First-principles data

compound & space group & system & functional & remark & result & measured \\
\hline
B20 CoGe & P213 & - & DFT-PBEsol & doubtful: it includes the strain energy of another functional's geometry & formation energy -0.24 eV/atom & - \\
PtPd$_2$Al & P4/mmm & - & LAK & - & volume 15.4 Å³/atom & - \\
Pb2HgS2Br2 & C2/m & - & SCAN+rVV10 & - & formation energy -0.72 eV/atom & - \\
WS$_2$ & Pa-3 & - & DFT-HSE06 & - & computed band gap 0.00 eV & WS2 (2H, P63/mmc): band gap = 1.35 eV (single crystal, 300 K, indirect, optical absorption) \\
VSn2O6 & P42/mnm & - & LAK & not the ground state; doubtful: it includes the strain energy of another functional's geometry & formation energy -2.25 eV/atom & - \\
Cr$_2$CoGe & P4/mmm & - & DFT-PBEsol & - & density 8.594 g/cm³; mean distance to the nearest neighbour 2.390 Å; lattice constant a 3.380 Å; lattice constant c 3.985 Å; mean distance from the Cr site to its 12 nearest neighbours 2.538 Å & - \\
TiPt$_2$Al & P4/mmm & ε$_{biax}$ = -2% in the (001) plane & DFT-r2SCAN & - & lowest optical phonon at the zone centre (negative if imaginary) 79.17 cm⁻¹ & - \\
NaAlSe$_2$ & I-42d & uniaxial [110] strain of +1.6% & DFT-HSE06 & - & volume 26.4 Å³/atom & unstrained NaAlSe2 (C2/c): volume = 24.88 Å³/atom (diffraction) \\
HgPb2SnTe4 & P2/m & - & DFT-PBEsol & - & volume 31.1 Å³/atom & - \\
TiIr$_3$Ga$_2$ & P4/mmm & under 5 GPa pressure & DFT-r2SCAN & - & volume 13.9 Å³/atom & - \\
Rb$_2$NbBr$_2$I$_4$ & I4/mmm & - & DFT-r2SCAN & doubtful: a missing or small moment may come from starting with too little spin, or none & density of states within about 0.2 eV of the Fermi level 0.925 states/eV per atom & - \\
Hf$_2$Ir$_3$Ni$_3$ & Pmmm & ε$_{biax}$ = +1.5% in the (010) plane & DFT (LDA) & - & density of states within about 0.2 eV of the Fermi level 0.906 states/eV per atom & - \\